Calculated properties

When the Rh-Pt-Sn compound Rh15Pt8Sn5 (R-3m) is calculated with DFT-r2SCAN, the B_0 is 237 GPa. When KNa3Ba4B24Se4 (C2) is calculated with DFT-r2SCAN, the B_0 is 71 GPa. When strontium phosphide (Sr2P) (R-3m) is calculated with DFT-r2SCAN, the B_0 is 17 GPa. We ran r2SCAN+rVV10 on monoclinic indium monoselenide and found that its B_0 is 31 GPa. In the lab, it shows a bulk modulus of 44 GPa (equation-of-state fit).